First-principles data

orthorhombic TaAu3Se2Te2 (No. 35) was studied in PBEsol, where its transverse speed of sound in a polycrystal equals 1.430 km/s and its elastic Debye temperature equals 155.3 K.
Within HLE17, Na2SiP2 (Ibam) is found to have a hole mass (harmonic mean over directions) of 1.530 m_e.
Within r2SCAN, monoclinic lutetium niobate (LuNbO4) (No. 12) is found to have a volume of 14.8 Å³/atom.
Within HSE06, cubic NbCsF3 (No. 221) (remark: doubtful: a missing or small moment may come from starting with too little spin, or none) is found to have a theoretical band gap of 0.00 eV.
Within r2SCAN, orthorhombic PbGe5C2 (No. 25) is found to have a theoretical band gap of 0.00 eV.
SrCuYSe3 (P21/m) was studied in r2SCAN, where its mean distance from the Y site to its 6 nearest neighbours equals 2.861 Å.
orthorhombic Cd2SrO3 (No. 65) was studied in r2SCAN, where its volume equals 16.1 Å³/atom.
Cu3Se2 (R32) was studied in WC, where its volume equals 16.7 Å³/atom. Experiment gives Cu3Se2 (P-421m) a volume of 17.54 Å³/atom (diffraction).